r2SCAN meta-GGA predicts that the (101) surface of Sc2Rh5P2 (P4/mmm) (ending in P over 2 Rh) has a work function Φ of 4.48 eV.
HSE06 hybrid DFT gives Bi6WO12 (14-50) (R-3) (outermost layer 2 Bi (out of Bi6WO4), subsurface 2 O, 2 O, Bi4WO4 (out of Bi6WO4) and 2 O, from the bulk band edges) a valence band maximum below the vacuum level of 5.21 eV.
r2SCAN+rVV10 with HSE06 band edges gives a S monovacancy in CdGaSbS (R3m) (in the growth that favours it most) a midgap formation energy of 1.33 eV.
r2SCAN+rVV10 gives Zr2SeS3 (201) (C2/m) (outermost layer S, subsurface S, Zr, S and Zr) a theoretical surface bandgap Eg of 0.92 eV.
r2SCAN meta-GGA predicts that lacunar spinel GaNb4Se8 has an atomic volume of 22.2 Å³ per atom. In the lab, GaNb4Se8 (F-43m) shows a volume of 21.76 Å³/atom (diffraction).
r2SCAN meta-GGA predicts that Zr5In2C3 (10-11) (R-3m) (outermost layer Zr, subsurface C, In, Zr and Zr and, on the other side, outermost layer In, subsurface Zr, Zr, C, C and Zr) has an averaged surface energy E_surf of 1.99 J m-2 and an isotropic part of the mean tensile surface stress of 1.8 N/m.
HSE06 hybrid DFT gives a H monovacancy in tetragonal potassium borohydride a charge-state transition level (+/0) referenced to the VBM of 3.42 eV, a charge-state transition level (+/0) under the CBM of 3.99 eV, a charge-state transition level (0/−) referenced to the VBM of 6.18 eV and a charge-state transition level (0/−) under the CBM of 1.22 eV.
r2SCAN meta-GGA gives a random alloy of Cu3As0.25Sb0.75Se4 (I-42m) an atomic volume of 22.3 Å³ per atom.
r2SCAN+rVV10 predicts that a (001)-oriented surface of potassium hexachlororuthenate(IV) (C2/m) (outermost layer KCl2, subsurface Cl) has an average surface stress (fxx + fyy)/2 (positive in tension) of 0.1 N/m.
PBE0 gives Hf on La's site next to N on O's site in hexagonal La2O3 (P-3m1) (remark: the host may rearrange around Hf_La–N_O(+6); Hf_La–N_O(+6) may not be converged; Hf_La–N_O(+5) may not be converged) a charge-state transition level (6+/5+) referenced to the VBM of 1.52 eV.
r2SCAN meta-GGA gives Ba3TiO5 (112) (I4/mcm) (outermost layer half a plane of Ba, subsurface O) a surface energy σ of 0.75 J m-2.
r2SCAN meta-GGA predicts that Y3RuPd2 (101) (P4/mmm) (outermost layer YPd, subsurface YRu) has a surface energy σ of 1.63 J m-2.
r2SCAN with HSE06 band edges predicts that S on F's site in LiAsF6 (R-3) (remark: further charges may be stable) has a charge-state transition level (3+/2+) referenced to the VBM of 2.51 eV, a charge-state transition level (3+/2+) under the CBM of 5.87 eV, a charge-state transition level (2+/+) referenced to the VBM of 2.86 eV, a charge-state transition level (2+/+) under the CBM of 5.51 eV, a charge-state transition level (+/0) referenced to the VBM of 3.69 eV and a charge-state transition level (+/0) under the CBM of 4.69 eV.
r2SCAN meta-GGA gives ScAg2 (110) (I4/mmm) (outermost layer ScAg2, subsurface ScAg2) an average surface stress (fxx + fyy)/2 (positive in tension) of 1.1 N/m.
r2SCAN+rVV10 with HSE06 band edges predicts that Sc vacancy in Sc2CF2 (P-3m1) (in the growth that favours it most) has a formation energy at the VBM for charge state -1 of 6.27 eV, a formation energy at the VBM for charge state -2 of 7.11 eV and a formation energy at the VBM for charge state -3 of 8.30 eV.
HSE06 hybrid DFT predicts that hexagonal chromium disilicide (10-11) (outermost layer half a plane of Si, subsurface Si, from the bulk band edges) has an electron affinity of 3.27 eV.
r2SCAN with HSE06 band edges gives a Ca monovacancy in clinopyroxene CaMgGe2O6 (in the growth that favours it most) a midgap formation energy of 2.03 eV.
r2SCAN meta-GGA gives the (10-1) surface of GdTa3O9 (P21/m) (ending in 2 O over Gd and O, from the bulk band edges) an electron affinity of 2.45 eV.
r2SCAN meta-GGA gives SrCu2O4 (110) (I41/a) (outermost layer half a plane of Sr, subsurface O) a theoretical surface bandgap Eg of 0.31 eV.
HSE06 hybrid DFT predicts that a C-on-Si antisite neighboring a Si monovacancy in 3C-silicon carbide (F-43m) (remark: C_Si–v_Si(+1) can rearrange into a lower defect; C_Si–v_Si can rearrange into a lower defect) has a net spin moment at charge +1 of 1 Bohr magnetons.
r2SCAN meta-GGA predicts that Zn hopping between interstitial positions in zirconium dioxide (P42/nmc) (tetragonal, charge state 0) (remark: The r2SCAN search in the smaller supercell gave a path whose top lies 0.3 eV above this path's highest saddle in that same cell; With this defect the whole of the smaller supercell can distort from the tetragonal structure, and fall in r2SCAN by 1.5 eV; The lowest form's or the saddle's largest moves, in the smaller cell and then in HSE06, add up to over 0.8 Å, so HSE06's value is less sure) has a 2D migration barrier in the (0 0 1) plane of 1.46 eV and an upper bound to the energy barrier for migration in three dimensions of 1.73 eV.
r2SCAN meta-GGA gives a random alloy of Y0.5La0.5B4 (P4/mbm) an enthalpy of formation of -0.63 eV atom⁻¹.
HSE06 hybrid DFT gives Nd3Au3Bi4 (100) (I-43d) (outermost layer 2 Bi, subsurface Nd2Au2, from the bulk band edges) (remark: 4f levels left out) an electron affinity of 3.76 eV.
r2SCAN meta-GGA gives La2W2O9 (100) (P-1) (outermost layer half a plane of O, subsurface half a plane of O and O, from the bulk band edges) a valence band maximum below the vacuum level of 7.43 eV.